Calculated properties

Within DFT (r2SCAN), tungsten(VI) oxide (P-42_1m) (remark: doubtful) is found to have an electron effective mass of 0.37 m_e. As measured, WO3 (P21/c) has an electron mass of 0.9 m_e (298 K, approximate value).
Ge7Si3 (R3m) (-3% biaxial strain in the (0001) plane) was studied in Tersoff (force field), where its energy relative to the unstrained cell equals 24.84 meV/atom and its mean in-plane stress, positive in tension equals -6.332 GPa.
Within rev-vdW-DF2, Bi1 Ge2 Sb3 Te8 (Cm) (remark: doubtful: the gap is so narrow that the bands may be inverted) is found to have a hole mass (harmonic mean over directions) of 0.327 m_e.
A sheet of TiSeS was studied in DFT-PBE (remark: doubtful), where its density of states within about 0.2 eV of the Fermi level equals 0.201 states/eV per atom.
Within DFT-PBEsol, Al1 Ga2 In1 O6 (R3) (uniaxial [0001] strain of -3%) is found to have a volume of 10 Å³/atom.
MgCd7S6Se2 (P3m1) was studied in DFT (LDA) (remark: doubtful: it includes the strain energy of another functional's geometry), where its formation energy equals -0.7 eV/atom.
Within PET-OMat-S (machine-learned potential), Au3 Co2 Fe2 (I4mm) is found to have an elastic constant C44 of 55.88 GPa.
Cd1 S2 Zn1 (Cm) (uniaxial [001] strain of -0.5%) was studied in HSE06@PBE, where its computed band gap equals 2.6 eV.
Within HSE06@PBE, Mg1 Te3 Zn2 (P3m1) is found to have a computed band gap of 2.3 eV.
Within revPBE, Ga1 In1 N2 (P4/mmm) is found to have a shear modulus (Hill average) of 104.3 GPa, a Young's modulus (Hill average) of 256.9 GPa, an elastic constant C11 of 317.1 GPa, an elastic constant C12 of 46.08 GPa, an elastic constant C13 of 111.0 GPa and an elastic constant C33 of 261.6 GPa.
Within DFT (LDA), cubic LaAlO3 (Pm-3m) is found to have a volume of 10 Å³/atom. Experimentally, it has a volume of 11.11 Å³/atom (diffraction).
Within mBJ, tetragonal yttrium oxychloride (under biaxial strain of +1.5% in the (001) plane) (remark: doubtful) is found to have a hole mass (harmonic mean over directions) of 1.229 m_e.
Co3Ni2Ge2Si3 (Cmmm) was studied in DFT-PBE (remark: doubtful: it includes the strain energy of another functional's geometry), where its formation energy equals -0.3 eV/atom.
C1 Ga1 Ge1 Ta1 (P3m1) (under biaxial strain of -2% in the (0001) plane) was studied in DFT-PBE, where its volume equals 17 Å³/atom.
Within PBE+U, Ag1 F6 Ni1 V1 (P321) is found to have a lattice constant a of 9.284 Å and a lattice constant c of 4.715 Å.
Within DFT-PBEsol, Cd1 Mg2 O4 Zn1 (C2/m) is found to have a volume of 10 Å³/atom.
HgGa2S4 (P-42m) was studied in PET-OMAD-S+D3(BJ) (machine-learned potential), where its bulk modulus equals 51 GPa. As measured, HgGa2S4 (defect chalcopyrite, I-4) has a bulk modulus of 48.1 GPa (powder, high-pressure experiment).
CuAu-ordered InGaSb2 was studied in optB88-vdW, where its bulk modulus equals 41 GPa.
Al4 As5 Ga1 (I-4) was studied in DFT-PBE, where its electron effective mass equals 0.09 m_e.
Within SevenNet-0 (machine-learned potential), Ge5 Si4 Sn1 (Cm) (uniaxial [001] strain of -3%) is found to have an energy relative to the unstrained cell of 4.863 meV/atom and a uniaxial stress, positive in tension of -2.259 GPa.
Hg1 Pb4 Sn1 Te6 (P-3m1) was studied in DFT (LDA) (remark: doubtful: it includes the strain energy of another functional's geometry), where its formation energy equals -0.3 eV/atom.
Mg5 O6 Zn1 (P31m) (under 5 GPa pressure) was studied in DFT-PBEsol, where its volume equals 11 Å³/atom.
Within EAM (force field), Co2 Cu1 Ni2 (R3m) (under biaxial strain of +1.5% in the (0001) plane) is found to have a volume of 11 Å³/atom.
Al5P2As3 (I-4m2) (+2% uniaxial strain along [100]) was studied in DFT-PBEsol, where its static dielectric constant equals 11.